formula & symmetry & system & functional & remark & highest-frequency Γ mode without LO–TO splitting [cm^-1] & experimental value \\
\hline
LuTlTe2 & R-3m & at the lattice parameters of TlSbTe2 & PBE & without LO-TO splitting & 125 & - \\
zinc-blende GaBi & F-43m & -2% biaxial strain in the (110) plane & RPBE & without LO-TO splitting & 179 & - \\
cesium hexafluorosilicate & Fm-3m & - & PBEsol & without LO-TO splitting & 703 & highest zone-centre phonon 723 cm⁻¹ (powder, infrared absorption in Nujol mull) \\
molybdenum ditelluride & - & sheet & LDA & without LO-TO splitting & 299 & - \\